Calculated properties

r²SCAN gives In2CdSiO6 (space group R3) (+4.5% [0001] uniaxial strain, lateral dimensions fixed) a CBM effective mass of 0.21 m₀.

r²SCAN gives Zn2Ir2VTiMg2 (space group P-4m2) an atomic volume of 14.7 Å^3/atom.

GGA-PBEsol gives Al2Nb5Ti (space group P-4m2) a formation enthalpy of -0.19 eV atom⁻¹.

GGA-PBEsol gives PtZn8 (space group I4/mmm) a DOS near EF (about ±0.2 eV) of 0.251 states/eV per atom.

r²SCAN predicts that Ga2InAgLa (space group Imm2) has a DOS near EF (about ±0.2 eV) of 0.244 states/eV per atom.

GGA-PBEsol gives magnesium phosphide (space group C2/m) (-2.4% biaxial strain in (001), no Poisson relaxation) a calculated minimum direct band gap of 1.862 eV. In experiments on unstrained Mg3P2 (Ia-3), the band gap is 1.6 eV (approximate value).

MACE-MPA-0 (machine-learned potential) gives Mo2RuNiSi2 (space group Ima2) a bulk elastic modulus of 204 GPa.

LDA predicts that GaTlSeTe (space group R3m) has an atomic volume of 29.2 Å^3/atom.

r²SCAN predicts that InGa2B3As6 (space group P3m1) has a formation enthalpy of 0.02 eV atom⁻¹.

rMS-RPBEl gives AlCuCoRu (space group P4mm) (+2.25% shear deformation between [001] and [110]) a DOS near EF (about ±0.2 eV) of 0.902 states/eV per atom, a mean magnitude of the group velocity on the Fermi surface of 2.887 10⁵ m/s, a DOS spin polarization near EF of -44.43 % and a largest local spin magnetic moment μ_spin of 1.239 Bohr magnetons.

r²SCAN gives indium bismuthide (space group P2/m) (P2/m site ordering, fraction of unlike pairs = 42%) an atomic volume of 30.2 Å^3/atom. In the lab, InBi (P4/nmm) shows a volume of 29.88 Å³/atom (diffraction).

r²SCAN predicts that L21 AlCu2Ti (under biaxial strain of -2.4% in the (111) plane) has a DOS near EF (about ±0.2 eV) of 0.388 states/eV per atom, a mean magnitude of the group velocity on the Fermi surface of 5.407 10⁵ m/s, a strain energy of 17.22 meV/atom and an average in-plane normal stress (+ tensile, − compressive) of -8.612 GPa.

r²SCAN gives W7Hf2 (space group P-3m1) a DOS near EF (about ±0.2 eV) of 0.697 states/eV per atom.

r²SCAN gives Ge2TiSiO8 (space group Pmmm) a vt (polycrystal) of 5.358 km s⁻¹ and a θD from the mean sound velocity of 844.2 K.

HSE06+D3 predicts that carbon disulfide (space group P4_2/mnm) (under biaxial strain of +2.25% in the (001) plane) has a calculated minimum direct band gap of 4.168 eV.

GGA-PBEsol predicts that Ga2Ag2Y (space group I4/mmm) has a DOS near EF (about ±0.2 eV) of 0.527 states/eV per atom, a Voigt–Reuss–Hill shear modulus of 29.02 GPa, a Hill Young's modulus EH of 79.02 GPa, a C11 of 115.4 GPa, a C12 of 75.54 GPa and a C13 of 86.54 GPa.

MACE-MPA-0 (machine-learned potential) predicts that In2Sn2Te5 (space group P-3m1) (P-3m1 site ordering, fraction of unlike pairs = 0%) (remark: doubtful: it includes the strain energy of another functional's geometry) has an energy per atom referenced to the P-3m1-ordered phase with 29% unlike pairs of 2.461 meV/atom.

GGA-PBEsol gives Zn3Rh12Cr (space group P4/mmm) a formation enthalpy of -0.11 eV atom⁻¹.

PET-OMat-S (machine-learned potential) gives Al2Sc6O (space group Fm-3m) a Voigt–Reuss–Hill shear modulus of 48.54 GPa, a Hill Young's modulus EH of 120.4 GPa, a C11 of 127.6 GPa, a C12 of 52.26 GPa, a C44 of 57.49 GPa and a Poisson's ratio from the Hill-averaged bulk and shear moduli of 0.241.

MACE-MPA-0 (machine-learned potential) gives Pt5Cr (space group P4/mmm) an atomic volume of 15.1 Å^3/atom.

PET-MAD-S 1.6 (machine-learned potential) gives Nb3P4 (space group Immm) (remark: doubtful: it relaxed to a cell whose proportions differ from the given one's by over 8%) a formation enthalpy of -0.31 eV atom⁻¹.

WC predicts that ordered Hg0.25Zn0.75S0.75Se0.25 (space group P3m1) (remark: without LO-TO splitting) has an ω_max(Γ) of 338 cm^-1.

mTASK gives NaGaSe2 (space group Ibam) a CBM effective mass of 0.37 m₀.

OFR2 predicts that Zn3Pt2Sr (space group Cmcm) (remark: doubtful: it includes the strain energy of another functional's geometry) has a formation enthalpy of -0.62 eV atom⁻¹.